Calculated properties

Formula  Symmetry  measured  Functional  K0 [GPa]
AgSrN  P4_2/mmc  -  PBE  68
Rh2Bi  Fm-3m  -  vdW-DF-cx  136
SiO2  I4/mcm  SiO2 (amorphous, fused quartz): bulk modulus = 36.9 GPa (293 K)  optB88-vdW  64
GeSSe  Cc  -  PET-OMAD-S (machine-learned potential)  19
spinel Sn3N4  Fd-3m  bulk modulus = 158 GPa (powder, high-pressure X-ray diffraction in argon)  SevenNet-l3i5+D3(BJ) (machine-learned potential)  165
Pb2ZrTiO6  P4mm  PbZr0.5Ti0.5O3 (alloy): bulk modulus = 76 GPa (ceramic, sample possibly porous)  PET-OMat-S (machine-learned potential)  80
InAlN2  P3m1  -  PET-MAD-S 1.6 (machine-learned potential)  170
LiInPtSn  F-43m  -  PET-MAD-S 1.6 (machine-learned potential)  90